First-principles data

At the PET-MAD-S 1.6 (machine-learned potential) level, Sc4Al3N7 (R-3m) (under biaxial strain of -3% in the (0001) plane) shows a volume of 9 Å³/atom. At the PET-OMat-S+D3(BJ) (machine-learned potential) level, HfMoO5 (Pm) (under biaxial strain of +1.5% in the (001) plane) shows a volume of 14 Å³/atom. According to PBE, Al4GeSiS10 (Pmn21) (under biaxial strain of -0.8% in the (001) plane) has a volume of 22 Å³/atom. At the LDA level, In6GaAs7 (R3m) (under biaxial strain of -0.5% in the (0001) plane) shows a volume of 27 Å³/atom. According to PBEsol, CeO (R3m) (under 3 GPa) (remark: not the ground state) has a volume of 19 Å³/atom. At the PBE level, Pt2PdNiSi4 (Pm) (at 12 GPa) shows a volume of 14 Å³/atom. According to PBEsol, SrMgBr4 (P4/mmm) has a volume of 29 Å³/atom. At the SevenNet-0 (machine-learned potential) level, Hg5Se2Te3 (C2) (-3% biaxial strain in the (001) plane) shows a volume of 34 Å³/atom. At the SevenNet-0 (machine-learned potential) level, In2Au2O3S3 (C2) (under biaxial strain of +1% in the (100) plane) shows a volume of 19 Å³/atom. As measured, unstrained PbS (Fm-3m) has a volume of 25.91 Å³/atom (150 K, diffraction). According to r2SCAN, rock-salt PbS (under uniaxial strain of +1.6% in the [001] direction) has a volume of 27 Å³/atom. At the PW91 level, Re2MoO9 (Cmmm) shows a volume of 15 Å³/atom. According to r2SCAN, MgSnGe2N4 (Cm) has a volume of 13 Å³/atom. According to SevenNet-0 (machine-learned potential), Cu2ScGaO4 (P-3m1) has a volume of 12 Å³/atom. At the GFN1-xTB (tight binding) level, SnSi7Ge8 (P-4m2) (at 2 GPa) shows a volume of 23 Å³/atom. Experiment gives LaCu2 (P6/mmm) a volume of 20.81 Å³/atom (diffraction). According to PBE, LaCu2 (P6/mmm) has a volume of 21 Å³/atom. At the SevenNet-0 (machine-learned potential) level, Ga5As3Sb2 (R3m) (under biaxial strain of +0.5% in the (0001) plane) shows a volume of 26 Å³/atom. At the PBE level, Mn6RuPtN2 (P4/mmm) (under biaxial strain of -2% in the (110) plane) (remark: doubtful) shows a volume of 11 Å³/atom. When CoPt (P4/mmm) is measured, the volume is 13.34 Å³/atom (diffraction). According to PBE, CoPt (Pm-3m) has a volume of 14 Å³/atom. At the PET-MAD-S 1.6 (machine-learned potential) level, Ti3Nb3Al2C4 (P3m1) shows a volume of 13 Å³/atom. At the PBEsol level, ZrSi2C2Sn (Imm2) shows a volume of 16 Å³/atom. According to PBEsol, BiAlO3 (R3m) (+1.5% biaxial strain in the (0001) plane) has a volume of 11 Å³/atom. According to MACE-MPA-0 (machine-learned potential), ZnSn2GeO4 (Cm) (under biaxial strain of +2.4% in the (100) plane) has a volume of 18 Å³/atom. In the lab, unstrained VIr (P4/mmm) shows a volume of 14.00 Å³/atom (diffraction). At the PBEsol level, L10 VIr (P4/mmm) (+1.5% biaxial strain in the (001) plane) shows a volume of 14 Å³/atom. When unstrained SnSe (Fm-3m) is measured, the volume is 27.27 Å³/atom (diffraction). At the r2SCAN level, rock-salt SnSe (under biaxial strain of -0.8% in the (001) plane) shows a volume of 27 Å³/atom. Experiment gives unstrained Zr3GeO8 (I-42m) a volume of 10.91 Å³/atom (diffraction). At the PET-MAD-S 1.6+D3(BJ) (machine-learned potential) level, Zr3GeO8 (Pmmm) (under uniaxial strain of +1% in the [010] direction) shows a volume of 12 Å³/atom. According to PBEsol, MoCoNiSi6 (P3m1) has a volume of 14 Å³/atom. At the SevenNet-0 (machine-learned potential) level, NbSnO4 (Cmmm) (under 3 GPa) shows a volume of 12 Å³/atom. At the LDA level, Ti4NbN5 (R-3m) (under uniaxial strain of -1.5% in the [0001] direction) shows a volume of 9 Å³/atom. According to MACE-MPA-0 (machine-learned potential), NaLiAl2S4 (C2221) has a volume of 22 Å³/atom. At the PET-MAD-S 1.6 (machine-learned potential) level, Pb2SeTe (C2/m) (P2/m-type order, 50% pairs of dissimilar atoms) shows a volume of 32 Å³/atom. According to PBEsol, TaSiGe2 (R3m) has a volume of 23 Å³/atom. According to rev-vdW-DF2, Sc4C2Ge (R3m) has a volume of 19 Å³/atom.